Calculated properties

[PET-OMat-S (machine-learned potential)] Fe2Co [P-3m1], +1.5% biaxial strain in the (0001) plane: average volume per atom = 12 Å^3/atom
[HSE06] tetragonal NiRh5 [P4/mmm]: average volume per atom = 13 Å^3/atom
[HISS] rhombohedral Ga2InB2P5 [R3m], at 1.5 GPa: average volume per atom = 17 Å^3/atom
[r2SCAN] rhombohedral Al2AuNi [R3m]: average volume per atom = 15 Å^3/atom
[optB88-vdW] HfZrSe2Te2 [P-3m1], +1% biaxial strain in the (0001) plane: average volume per atom = 29 Å^3/atom
[OFR2] orthorhombic PtRuMoNb [Pmmm]: average volume per atom = 15 Å^3/atom
[MACE-MPA-0+D3(BJ) (machine-learned potential)] tetragonal strontium aluminum niobate [I4/m]: average volume per atom = 12 Å^3/atom
[HSE06] B2 CuPd [Pm-3m], -1.5% biaxial strain in the (111) plane: average volume per atom = 13 Å^3/atom; vs experiment: unstrained CuPd (Pm-3m): volume = 13.34 Å³/atom (diffraction)
[AM05] chalcopyrite cadmium tin diarsenide: average volume per atom = 28 Å^3/atom
[vdW-DF3-opt1] trigonal AlGa2N3 [P3m1], +1% uniaxial strain along [0001]: average volume per atom = 11 Å^3/atom
[TM] Fr2ZnF5 [P4/mmm]: average volume per atom = 22 Å^3/atom
[LDA] tetragonal AsTe [I4/mmm]: average volume per atom = 26 Å^3/atom
[r2SCAN] monoclinic ZrCu2S3 [C2/m]: average volume per atom = 19 Å^3/atom
[HSE06] NbW5 [P-3m1]: average volume per atom = 16 Å^3/atom
[rev-vdW-DF2] orthorhombic SnPb4S3Se2 [Imm2], -2% biaxial strain in the (100) plane: average volume per atom = 28 Å^3/atom
[PET-OMat-S (machine-learned potential)] Ca2Pt2Ga [C2/m]: average volume per atom = 22 Å^3/atom
[PET-OMAD-S (machine-learned potential)] monoclinic InB3P2As2 [Cm]: average volume per atom = 15 Å^3/atom
[HSE06] InAl5As3P3 [P3m1], -3% biaxial strain in the (0001) plane: average volume per atom = 22 Å^3/atom
[r2SCAN] NbAs [P-6m2]: average volume per atom = 18 Å^3/atom; vs experiment: NbAs (I41md): volume = 17.39 Å³/atom (diffraction)
[r2SCAN] tetragonal yttrium vanadate [I41/amd], -1.5% biaxial strain in the (001) plane: average volume per atom = 13 Å^3/atom; vs experiment: unstrained YVO4 (I41/amd): volume = 13.28 Å³/atom (diffraction)
[r2SCAN] tetragonal AlTi2LaC [P4/mmm]: average volume per atom = 19 Å^3/atom
[LDA] cubic IrWTa2 [Fm-3m]: average volume per atom = 16 Å^3/atom
[r2SCAN+rVV10] tetragonal CrTiN [P4/nmm]: average volume per atom = 10 Å^3/atom
[PBEsol] trigonal Ni2LaZnAs2 [P-3m1]: average volume per atom = 16 Å^3/atom
[PBEsol] orthorhombic potassium calcium bromide [Cmcm], -0.75% biaxial strain in the (001) plane: average volume per atom = 31 Å^3/atom
[HISS] hexagonal Nb5Ti [P-6m2]: average volume per atom = 18 Å^3/atom
[MS-PBEl] orthorhombic Al5WTi2 [Pmmm]: average volume per atom = 16 Å^3/atom
[PET-MAD-S 1.6+D3(BJ) (machine-learned potential)] monoclinic Cd2Be2Se3S [Cm]: average volume per atom = 21 Å^3/atom
[HSE06] HfInSeS [R3m]: average volume per atom = 25 Å^3/atom
[MS2] trigonal silver hexafluorotitanate [P-31m]: average volume per atom = 14 Å^3/atom
[HSE06] cubic GaIn3N4 [P-43m]: average volume per atom = 14 Å^3/atom
[PBEsol] BaCaOS [P63mc]: average volume per atom = 25 Å^3/atom